compound & symmetry & system & method & remark & result & experiment \\
\hline
BiO₆Pb₂V & No. 123 & - & r2SCAN meta-GGA & not the ground state; doubtful: it includes the strain energy of another functional's geometry & formation energy -1.50 eV atom⁻¹ & - \\
MgO₈Ta₂Ti & No. 3 & - & DFT (PBE) & - & harmonic mean of the directional hole effective masses 2.031 m₀ & - \\
Ga2Al2N3Sb & P3m1 & - & LAK & - & density of states N(E) averaged over approximately E_F ± 0.2 eV 0.125 states/eV per atom & - \\
NaO₂V & No. 12 & - & DFT (PBEsol) & - & net magnetic moment μ 0.00 μ_B/atom & - \\
InN₂Sc & No. 166 & - & DFT (PBEsol) & doubtful: it includes the strain energy of another functional's geometry & configurational energy (P-3m1 ordering taken as zero) 20.06 meV/atom & - \\
CdMg₂O₆Zn₃ & No. 146 & uniaxial [0001] strain of +2.4% & DFT (PBEsol) & - & average strain perpendicular to the loading direction -0.764 % & - \\
VSn2S3Se3 & P3m1 & - & DFT (PBEsol) & doubtful: it includes the strain energy of another functional's geometry & formation energy -0.46 eV atom⁻¹ & - \\
α-Ge₃N₄ & - & (0001) biaxial strain, ε = -1.6% & DFT (PBEsol) & without LO-TO splitting & maximum zone-center phonon frequency (no LO-TO splitting) 893 cm^-1 & unstrained Ge3N4 (Fd-3m): highest zone-centre phonon = 854 cm⁻¹ (polycrystal, Raman) \\
CuAu-ordered GaInSb₂ & - & - & DFT (PBE) & - & cell volume per atom 33.7 Å^3/atom & - \\
As₆Ga₅In & No. 156 & uniaxial [0001] strain of -2% & GFN1-xTB (tight binding) & without LO-TO splitting & maximum zone-center phonon frequency (no LO-TO splitting) 265 cm^-1 & - \\
BiOS₂Sc & No. 129 & - & MACE-MPA-0+D3(BJ) (machine-learned potential) & - & cell volume per atom 19.4 Å^3/atom & - \\
PtCoSi & Pm & - & DFT (PBEsol) & - & density of states N(E) averaged over approximately E_F ± 0.2 eV 0.749 states/eV per atom; spin polarization around the Fermi energy -38.89 %; largest local magnetic moment (spin contribution) 0.938 μ_B & - \\
PtSe₃TeZr & - & two-dimensional crystal & DFT (PBE) & doubtful & work function Φ 4.51 eV & - \\
AlAs₂Ga₂P & No. 8 & - & PBE0@PBE & - & calculated energy band gap 2.70 eV & - \\
Al₂LaO₆Y & No. 156 & - & DFT (PBEsol) & - & average electron effective mass 0.41 m₀ & - \\
In₂Ni₃S₂ shandite & - & - & DFT (PBE) & - & density of states N(E) averaged over approximately E_F ± 0.2 eV 0.504 states/eV per atom & - \\
AsBrLi₂Rb₂ & No. 160 & - & DFT (PBEsol) & - & formation energy -0.68 eV atom⁻¹ & - \\
L12 TiCo3 & Pm-3m & - & DFT (PBEsol) & - & average Fermi velocity 2.291 10⁵ m/s; largest local magnetic moment (spin contribution) 0.987 μ_B & - \\
SeTe₂Zn₃ & No. 156 & - & HSE06@PBE & - & calculated direct band gap 1.324 eV & - \\
rutile SnO2 & P42/mnm & -0.8% biaxial strain in the (001) plane & r2SCAN meta-GGA & - & out-of-plane strain normal to (001) 0.576 % & - \\
Ge₂Pd & No. 64 & - & r2SCAN meta-GGA & - & cell volume per atom 17.4 Å^3/atom & - \\
Au₃Zn & No. 221 & - & DFT (PBEsol) & - & C44 31.04 GPa; polycrystalline Poisson's ratio ν (Hill average) 0.434; longitudinal wave speed c_L in a polycrystal 3.354 km/s; speed of sound (shear waves, polycrystal) 1.147 km/s; Θ_D (elastic) 153.3 K & - \\
CeOS & No. 216 & - & DFT (PBE) & doubtful: the cell is unstable against strain in DFT & C11 148.8 GPa; C12 53.19 GPa; C44 -288.9 GPa & - \\
Hf₂O₈TiW & No. 12 & biaxially strained by +1.6% in the (010) plane, cell otherwise fixed & DFT (PBE) & doubtful & density of states N(E) averaged over approximately E_F ± 0.4 eV 0.543 states/eV per atom & - \\
rock-salt NaF & Fm-3m & - & PBE+D4 & - & calculated energy band gap 6.16 eV & band gap = 11.5 eV (approximate) \\
GeSi₅ & No. 156 & 1 GPa & PET-MAD-S 1.6 (machine-learned potential) & - & cell volume per atom 20.3 Å^3/atom & - \\
Bi₂S₃ & No. 166 & - & PBE+D3(BJ) & - & VRH shear modulus G 24.27 GPa; VRH-averaged elastic modulus E 60.10 GPa; C11 95.45 GPa; C12 27.06 GPa; C13 22.02 GPa & Bi2S3 (Pnma): Young's modulus = 41.5 GPa \\
SiTeTi & - & two-dimensional crystal, constrained to the ZrSiTe lattice & r2SCAN meta-GGA & - & work function Φ 5.00 eV & - \\
Al₄Ru & No. 12 & 10 GPa & MACE-MPA-0 (machine-learned potential) & - & cell volume per atom 14.1 Å^3/atom & - \\
rock-salt TeZn & No. 225 & - & DFT (PBE) & - & density of states N(E) averaged over approximately E_F ± 0.2 eV 0.510 states/eV per atom; average Fermi velocity 6.232 10⁵ m/s & - \\
Re₂S₃Se & No. 156 & - & LDA (VWN) & - & total density of states (TDOS) at E_F 0.948 states/eV per atom; largest local magnetic moment (spin contribution) 0.000 μ_B & - \\
Ga₂Mn₂Zn₃ & No. 62 & - & DFT (PBE) & - & net magnetic moment μ 0.77 μ_B/atom & - \\